{"formula": "rhombohedral MgZnSSe", "sg": "R3m", "xc": "DFT (LDA)", "volume per atom [Å³/atom]": 22.2}
{"formula": "hexagonal CdO", "sg": "P63mc", "xc": "DFT (r2SCAN)", "volume per atom [Å³/atom]": 16.5, "experiment": "CdO (Fm-3m): volume 12.95 Å³/atom (diffraction)"}
{"formula": "trigonal Ga2AlN3", "sg": "P3m1", "case": "under biaxial strain of +2% in the (0001) plane", "xc": "PET-OMat-S (machine-learned potential)", "volume per atom [Å³/atom]": 11.7}
{"formula": "rhombohedral GePb10C3", "sg": "R3m", "xc": "rev-vdW-DF2", "volume per atom [Å³/atom]": 27.5}
{"formula": "orthorhombic TiPtGeSi", "sg": "Pmn21", "xc": "DFT (LDA)", "volume per atom [Å³/atom]": 14.9}
{"formula": "tetragonal AgCu", "sg": "P4/mmm", "case": "-1% uniaxial strain parallel to [100]", "xc": "DFT (PBEsol)", "volume per atom [Å³/atom]": 14.0}
{"formula": "cubic CdYCu4", "sg": "F-43m", "xc": "hybrid DFT (HSE06)", "volume per atom [Å³/atom]": 15.8}
{"formula": "Li2MoF6", "sg": "P312", "case": "-1.5% biaxial strain in the (0001) plane", "xc": "WC", "volume per atom [Å³/atom]": 11.0, "experiment": "unstrained Li2MoF6 (P42/mnm): volume 11.21 Å³/atom (diffraction)"}
{"formula": "1T-PdSe2", "case": "-2.4% uniaxial strain parallel to [0001]", "xc": "DFT (PBEsol)", "volume per atom [Å³/atom]": 19.0, "experiment": "unstrained PdSe2 (Pbca): volume 21.20 Å³/atom (diffraction)"}
{"formula": "cubic TaO3", "sg": "Pm-3m", "xc": "DFT (PBEsol)", "volume per atom [Å³/atom]": 15.1}
{"formula": "hexagonal Pd2Si", "case": "under biaxial strain of -1% in the (10-10) plane", "xc": "r2SCAN+rVV10", "volume per atom [Å³/atom]": 13.9, "experiment": "unstrained Pd2Si (P-62m): volume 13.94 Å³/atom (diffraction)"}
{"formula": "Ta2WS2Se4", "sg": "P3m1", "xc": "rev-vdW-DF2", "volume per atom [Å³/atom]": 21.3}
{"formula": "NbWRu2Rh2", "sg": "Imm2", "xc": "hybrid DFT (HSE06)", "volume per atom [Å³/atom]": 15.0}
{"formula": "monoclinic ZrIrSi", "sg": "P21/m", "xc": "DFT (r2SCAN)", "volume per atom [Å³/atom]": 16.1}
{"formula": "orthorhombic CoAlNO", "sg": "Pmc21", "xc": "MACE-MPA-0 (machine-learned potential)", "remark": "not the ground state", "volume per atom [Å³/atom]": 11.4}
{"formula": "tetragonal MgTaOs2", "sg": "P4/mmm", "xc": "optPBE-vdW", "volume per atom [Å³/atom]": 15.9}